DFT results

compound	space group	case	observed	theory	remark	result
tetragonal Co2B	I4/mcm, No. 140	-	-	DFT (r2SCAN)	-	transverse wave speed c_T in a polycrystalline solid 4.018 km/s; θ_D from the mean sound velocity 651.6 K
rhombohedral OsSb6O12	R-3, No. 148	-	-	r²SCAN+D3(BJ)	-	formation energy -1.33 eV per atom
cubic CsSbN2	Fd-3m, No. 227	-	-	PET-OMat-S (machine-learned potential)	-	bulk elastic modulus 66 GPa
tetragonal BaRhIrSn2	I-4m2, No. 119	+2.4% biaxial strain parallel to (100)	-	DFT (r2SCAN)	-	cell length c 12.32 Å; mass per unit volume 8.929 g/cm^3; mean NN distance 2.809 Å; shortest Ir–neighbor distance in the first coordination shell 2.607 Å; maximum first-shell bond length around iridium 2.637 Å; (100) out-of-plane strain -1.830 %
tetragonal BaSrIn2Al2Te8	P422, No. 89	-	-	hybrid DFT (HSE06)	-	computed lowest direct bandgap 1.801 eV
C22H14	P-1	at 0.5 GPa	C22H14 (P-1) at ambient pressure: volume = 9.68 Å³/atom (293 K, diffraction)	SevenNet-0+D3(BJ) (machine-learned potential)	-	atomic volume 8.6 A^3/atom
Mg3LaHf2	P4/mmm	-	-	DFT (PBEsol)	doubtful	N(E) within ~0.2 eV of E_F 1.047 states/eV per atom
Mn3N2	I4/mmm	-	-	DFT (PBEsol)	-	net magnetic moment μ 1.30 μB/atom
rhombohedral CsTaH6	R-3, No. 148	-	-	hybrid DFT (HSE06)	-	computed lowest direct bandgap 2.384 eV
rhombohedral VSnNbS6	R3, No. 146	-	-	rev-vdW-DF2	-	N(E) within ~0.2 eV of E_F 0.532 states/eV per atom; spin polarisation near the Fermi level 55.38 %; largest atomic spin magnetic moment 0.750 μ_B
YTaBi2O8	Imm2	-	-	SevenNet-0 (machine-learned potential)	-	formation energy -2.10 eV per atom
tetragonal TaMnPd6	P4/mmm, No. 123	-	-	DFT (PBEsol)	-	transverse wave speed c_T in a polycrystalline solid 2.776 km/s; θ_D from the mean sound velocity 377.2 K
trigonal Mg3HfRh8	P3m1, No. 156	-	-	MACE-MPA-0 (machine-learned potential)	-	atomic volume 16.1 A^3/atom
orthorhombic Zn2SnGeN4	Pmn21, No. 31	-	-	PET-MAD-S 1.6 (machine-learned potential)	without LO-TO splitting	ω_max(Γ) 723 cm^-1
tetragonal Sr4Al5La	P4/mmm, No. 123	-	-	r²SCAN+rVV10	-	atomic volume 29.8 A^3/atom
cubic Ca8Rh	Fm-3m, No. 225	-	-	mBEEF	-	formation energy -0.12 eV per atom
orthorhombic Mg2TiO4	Imma, No. 74	-2.4% biaxial strain parallel to (010)	-	DFT (r2SCAN)	doubtful	harmonic mean of the directional hole effective masses 2.039 m_e
CuPt2AgAl4	Cmmm	-	-	LAK	doubtful: it includes the strain energy of another functional's geometry	formation energy -0.49 eV per atom
orthorhombic C4H6N2Te2Ge	Pmmn, No. 59	1 GPa	-	OFR2	-	computed lowest direct bandgap 2.398 eV
monoclinic V4Pd5Pt3	C2, No. 5	ε_biax = +4.5% in the (001) plane, all other strains zero	-	DFT (r2SCAN)	doubtful	energy relative to the unstrained structure 77.99 meV/atom
CdI2-type SiS2	-	8 GPa	-	r²SCAN-L	-	computed band gap 1.22 eV
rhombohedral Na5InF8	R-3m, No. 166	R-3m starting geometry	-	HSE06+BSE	-	50th-percentile optical transition energy 11.55 eV
triclinic ScSeTe	P-1, No. 2	-	-	SevenNet-l3i5 (machine-learned potential)	-	polycrystalline shear modulus in the Voigt-Reuss-Hill approximation 17.16 GPa; polycrystalline Young's modulus (Hill) 43.99 GPa; Poisson's ratio (Hill) 0.282; aggregate compressional wave velocity V_P 3.296 km/s; transverse wave speed c_T in a polycrystalline solid 1.817 km/s; θ_D from the mean sound velocity 201.5 K
tetragonal ZrVCu2Ga4	P4mm, No. 99	-	-	DFT (r2SCAN)	-	elastic constant C33 173.7 GPa; elastic constant C44 76.57 GPa; Poisson's ratio (Hill) 0.258; aggregate compressional wave velocity V_P 5.353 km/s; transverse wave speed c_T in a polycrystalline solid 3.056 km/s; θ_D from the mean sound velocity 408.5 K
rhombohedral V3Cr4	R-3, No. 148	2.5 GPa	-	BEEF-vdW	-	atomic volume 12.1 A^3/atom
CaCu2Se2	P-3m1	on the lattice of CaCu2S2	-	LDA+U	-	harmonic mean of the directional hole effective masses 0.270 m_e
rhombohedral Ni4B	R-3m, No. 166	-	-	PBEsol+DMFT	-	largest paramagnetic-state d-shell local moment at long times 0.504 μ_B; largest equal-time local magnetic moment of any d shell 1.039 μ_B; QP mass enhancement 2.166
cubic Rb3MnH6	Fm-3m, No. 225	-	-	DFT (PBEsol)	-	atomic volume 15.9 A^3/atom
rhombohedral NiCo3Ge3Si	R3, No. 146	ε_biax = -2.4% in the (10-10) plane, all other strains zero	-	hybrid DFT (HSE06)	-	N(E) within ~0.2 eV of E_F 0.268 states/eV per atom; energy relative to the unstrained structure 19.75 meV/atom; mean in-plane stress σ_∥ (positive = tensile) -12.24 GPa
MgZnO2	I-42d	+0.75% biaxial strain in the (001) plane	-	DFT (LDA)	-	electron effective mass m* 0.27 m_e
orthorhombic Co5Ni	Cmmm, No. 65	uniaxial strain ε = -0.8% along [100]	-	r²SCAN+rVV10	-	atomic volume 10.6 A^3/atom
orthorhombic Mg2Hf2SbAs	Cmcm, No. 63	-1% biaxial strain parallel to (001)	-	hybrid DFT (HSE06)	-	computed band gap 0.00 eV